DFT results

formula & space group & functional & result & measured \\
\hline
niobium(III) nitride & I4₁md & DFT-HSE06 & calculated minimum direct energy gap 1.20 eV; calculated SOC-corrected band gap 0.81 eV & NbN (Fm-3m): band gap 0 eV (a metal, no gap) \\
Sr3Al2Sb4 & C2/m & DFT-HSE06 & calculated minimum direct energy gap 0.18 eV; calculated SOC-corrected band gap 0.06 eV; calculated E_g^dir (with SOC) 0.16 eV & - \\